- Ge5P8Si in Cc: r²SCAN (remark: doubtful) orientationally averaged electronic relative permittivity εr,∞ 13.63, orientationally averaged refractive index in the long-wavelength limit 3.692
- HgS2Sn in P3m1, +1.5% uniaxial strain along [11-20], other dimensions held: MGGAC (remark: doubtful: the gap is so narrow that the bands may be crossed or inverted) theoretical lowest direct bandgap 0.630 eV
- Ag5Cu3 in P4/mmm, -1.5% uniaxial strain along [110]: PET-OMat-S (machine-learned potential) lowest optical phonon frequency at Γ (imaginary shown as negative) 43.73 1/cm
- marcasite-type RuSb2: PBEsol E_f -0.26 eV/atom [experimental value: formation enthalpy -50.39 kJ/mol (powder, high-temperature direct synthesis calorimetry)]
- AgSe3SrY in Cmcm, on the lattice of SrLaAgSe3: BEEF-vdW theoretical lowest direct bandgap 1.824 eV
- NNbO2Sr in P4mm: rSCAN theoretical lowest direct bandgap 2.504 eV [experimental value: NNbO2Sr (alloy, I4/mcm): band gap 1.9 eV (optical absorption edge)]
- KNa2TlBrCl3 in Pm, +3% biaxial strain in the (001) plane, other dimensions held: CAM-B3LYP lowest optical phonon frequency at Γ (imaginary shown as negative) 40.02 1/cm
- Ge2V in P6_222: AM05 N(E) within ~0.4 eV of EF 0.526 states/eV per atom
- BaNi2Si in R-3m: HSE06 V/N 19.5 Å3/atom
- BaNbAuAs2 in I-4m2: rSCAN (remark: doubtful: it includes the strain energy of another functional's geometry) E_f -0.70 eV/atom
- Al2As2InP in I-4m2, at 3 GPa: r²SCAN theoretical lowest direct bandgap 1.756 eV
- Al2Fe3Si in P-3m1: PET-OMat-S (machine-learned potential) bulk modulus K 186 GPa
- Au2MnGeSe4 in I-42m: HSE06 N(E) within ~0.4 eV of EF 0.042 states/eV per atom, degree of spin polarisation around EF 58.27 %, largest local spin magnetic moment μ_spin 4.576 μB
- BaCdGa3 in I-4m2: r²SCAN (remark: without LO-TO splitting) maximum zone-center phonon frequency (no LO-TO splitting) 184 1/cm
- α-PtTi, +1.12% shear strain between [100] and [010]: PBEsol lowest optical phonon frequency at Γ (imaginary shown as negative) 71.25 1/cm
- AlGaP2 in R-3m, +2% biaxial strain in the (0001) plane: GFN1-xTB (tight binding) V/N 23.8 Å3/atom